DFT results

ordered Na0.5Li0.5CuS [Pmc21] / r²SCAN / r2SCAN electronic dielectric constant: 5.27
CsSb [P212121] / r²SCAN+rVV10 / magnetization M: 0.00 μB per atom
BrFHg4O2 [P1] / HSE06 / calculated direct band gap: 1.73 eV
Mg2NiRu3Sb2 [P-4m2] / r²SCAN / mass density: 9.01 g/cc / signed distance to the hull of all other phases (positive above): 93 meV/atom / crystal binding energy relative to isolated atoms: 4.21 eV/atom / density of states at the Fermi level: 0.31 per eV per atom
KSrBiF6 [Imm2] / HSE06 / magnetization M: 0.00 μB per atom
K2SrCr2O8 [R-3m] / r²SCAN+rVV10 / mass density: 3.50 g/cc / signed distance to the hull of all other phases (positive above): -14 meV/atom / crystal binding energy relative to isolated atoms: 5.01 eV/atom
CaHfNa2O4 [C2/m] / HSE06 / volume: 12.9 Å³ per atom
Mg5SeS4 [I4/m] / r²SCANh / magnetization M: 0.00 μB per atom
PScSiTi [Pmmn] / r²SCAN / volume: 16.8 Å³ per atom
Ti2CO [P63/mmc] / r²SCAN / mass density: 5.11 g/cc / signed distance to the hull of all other phases (positive above): -47 meV/atom / crystal binding energy relative to isolated atoms: 6.90 eV/atom / density of states at the Fermi level: 0.33 per eV per atom
GaLi2Ni5 [I4/mmm] / PBE / calculated bandgap: 0.00 eV
Pt5Sc2Ta [P4/mmm] / PBE / site magnetic moment (max.): 0.38 μB / magnetic polarization J: 0.00 T / magnitude of the spin polarisation P at the Fermi energy: 0.0 % / energetic preference for ferromagnetism over the lowest-lying alternative ordering: -19.4 meV per magnetic atom
F5LiRbTl3 [Imm2] / a learned potential, which relaxed it where DFT didn't / volume from machine-learning force field relaxation without DFT refinement: 19.02 Å³ per atom / ΔEf (MLIP-only relaxation): -2.154 eV/atom / E_hull (ML potential only, no DFT relaxation): 87 meV/atom
HgMnO3 [Pnma] / r²SCAN+U / ΔEf: -1.16 eV/atom
alpha-UO3 [P-3m1] / r²SCAN+rVV10 / volume: 12.7 Å³ per atom [expt.: UO3 (Pm-3m): volume = 18.06 Å³/atom (diffraction)]
Rb2ThCl6 [P-3m1] / r²SCAN0 / calculated bandgap: 7.41 eV
Al3PS3 [Pmn21] / r²SCAN+rVV10 / ΔEf: -1.08 eV/atom
BBe3Co4 [Im-3m] / r²SCAN / mass density: 6.99 g/cc / crystal binding energy relative to isolated atoms: 4.76 eV/atom / density of states at the Fermi level: 0.70 per eV per atom
CuFePd [P3m1] / r²SCAN / volume: 13.1 Å³ per atom
K4AuTlSn3 [Cc] / PBE / calculated bandgap: 0.47 eV
CuLi2O12Re3 [P-1], compare: mixture / LDA / LDA equilibrium volume: 31.19 Å³ per atom / LDA-calculated formation enthalpy ΔHf at 0 K: -1.827 eV/atom
ordered BSe0.5S0.5 [Pmn21] / r²SCAN+rVV10 / magnetization M: 0.00 μB per atom
Ca6GeSn2 [P-62m] / r²SCAN / mass density: 3.30 g/cc / signed distance to the hull of all other phases (positive above): 34 meV/atom / crystal binding energy relative to isolated atoms: 3.26 eV/atom
LiCuTe [P4/nmm] / HSE06 / ΔEf: -0.69 eV/atom
B2Cs2CuO5 [Cc] / r²SCAN / volume: 15.8 Å³ per atom
TiFe4Si3 [P4/mmm] / r²SCAN / ΔEf: -0.41 eV/atom
TlAlTe2 [I-4m2] / r²SCAN / magnetization M: 0.00 μB per atom
KPSn [P63mc] / r²SCAN+rVV10 / ΔEf: -0.47 eV/atom
NaPt4Be2As2 [P4/mmm] / r²SCAN+rVV10 / mass density: 10.99 g/cc / crystal binding energy relative to isolated atoms: 4.92 eV/atom / density of states at the Fermi level: 0.395 per eV per atom
MnZrN [P4/mmm] / r²SCAN+rVV10 / volume: 12.9 Å³ per atom
Cs2CaGe4 [R3] / HSE06 / calculated direct band gap: 1.87 eV / mass density: 3.87 g/cc / signed distance to the hull of all other phases (positive above): 83 meV/atom
AcCrO6Re [F-43m] / r²SCAN / site magnetic moment (max.): 2.13 μB / magnetic polarization J: 0.20 T / magnitude of the spin polarisation P at the Fermi energy: 100 % / energetic preference for ferromagnetism over the lowest-lying alternative ordering: 181 meV per magnetic atom